- CuTi₄Te₈ in F4̄3m, cubic: PBEsol+DMFT long-time d-shell moment in the paramagnet (maximum over sites) 0.220 μB, max. instantaneous d moment 1.548 μB, mass enhancement m*/m 1.243
- Zn₂BePbTe₄ in P3m1, trigonal: GLLB-SC electron effective mass m* 0.80 m_e
- ReLi₂I₆ in P3̄1m, trigonal: rVV10 (remark: not the ground state) incompressibility 16 GPa
- GaAl in R3̄m, rhombohedral, -1.5% (0001) biaxial strain, out-of-plane dimension fixed: DFT-PBEsol (remark: without LO-TO splitting) ω_max(Γ) 272 cm^-1
- FeBaS₂O₈ in P3̄m1, trigonal, uniaxial strain ∥ [0001]: +0.75%: r2SCAN0 theoretical VBM–CBM gap 5.2 eV
- Pt₂Mo₂NbSi₆ in Cm, monoclinic: PET-OMat-S (machine-learned potential) enthalpy of formation -0.4 eV per atom
- InAlCl6 in C2: HSE06+D3 volume 25 Å³ per atom
- In₄As₃Sb in P4̄m2, tetragonal: rSCAN volume 30 Å³ per atom
- GaCo₄Sc₅ in P4/mmm, tetragonal, uniaxial strain ∥ [100]: +2.4%: DFT (r2SCAN) density of states within about 0.2 eV of the Fermi energy 0.385 states/eV per atom, spin polarization near the Fermi level 17.47 %, maximum site-projected spin moment 1.189 μB
- C₄H₁₀N₄O₂ in P2₁/c, monoclinic: HSE06+D3 lattice parameter along the a axis 4.961 Å, unit cell dimension b 4.988 Å, unit cell dimension c 13.11 Å, calculated density 1.525 g/cm3, mean nearest-neighbour (NN) spacing 1.085 Å, ∠(a, c) of the conventional cell 101.1 deg [experiment: a = 4.883, b = 5.197 Å (single crystal, 295 K, single-crystal X-ray diffraction, on the paper's own axes)]
- CO2 in Cmce: AFQMC atomisation energy per atom 5.703 eV per atom
- GaSe in I4/mmm, tetragonal: PBEsol+D3(BJ) density of states within about 0.2 eV of the Fermi energy 0.221 states/eV per atom, avg. Fermi velocity vF 4.897 10⁵ m/s
- 8H-SiC, ε_biax = -0.8% in the (112̄0) plane: DD-PBE0 theoretical min. direct gap 3.816 eV [experiment: unstrained SiC (3C, F-43m): smallest direct gap 6.0 eV (298 K)]
- Sc₄SeS₄ in C2/m, monoclinic: WC density of states within about 0.2 eV of the Fermi energy 0.454 states/eV per atom
- Zn₆Pd₂Pt in C2/m, monoclinic: DFT (r2SCAN) lattice parameter along the a axis 8.934 Å, unit cell dimension b 3.871 Å, unit cell dimension c 7.996 Å, calculated density 10.54 g/cm3, mean nearest-neighbour (NN) spacing 2.573 Å, ∠(a, c) of the conventional cell 114.2 deg
- CrPt4Ni3 in I4/mmm, -1.2% uniaxial strain along [001]: hybrid DFT (HSE06) magnetic moment per atom 0.9 μB per atom
- PdTa₃ in Cmmm, orthorhombic, at 8 GPa: DFT (r2SCAN) lattice parameter along the a axis 3.417 Å, unit cell dimension b 4.386 Å, unit cell dimension c 8.798 Å, calculated density 16.35 g/cm3, mean nearest-neighbour (NN) spacing 2.734 Å
- SnGeSb in P3̄m1, trigonal: hybrid DFT (HSE06) theoretical VBM–CBM gap 0.0 eV
- SrPtCl6 in R-3m: r2SCAN+D3(BJ) unit cell dimension c 7.577 Å, calculated density 4.006 g/cm3, mean nearest-neighbour (NN) spacing 2.413 Å
- Zn₂SnCdO₄ in P2/m, monoclinic: DFT (r2SCAN) volume 12 Å³ per atom
- AlCo₄Mn₂Ge in P4/mmm, tetragonal, uniaxial strain ∥ [001]: +1.5%: PBEsol+DMFT long-time d-shell moment in the paramagnet (maximum over sites) 3.361 μB, max. instantaneous d moment 3.552 μB
- V₃O₄Se₂ in P3m1, trigonal: rVV10 enthalpy of formation -1.5 eV per atom
- CuCaSrO₂F₂ in Cmcm, orthorhombic: SevenNet-0 (machine-learned potential) incompressibility 92 GPa
- BaRu2GeP in I4mm: DFT-PBEsol min. optical phonon freq. at Γ (imag. as negative) 98.03 cm^-1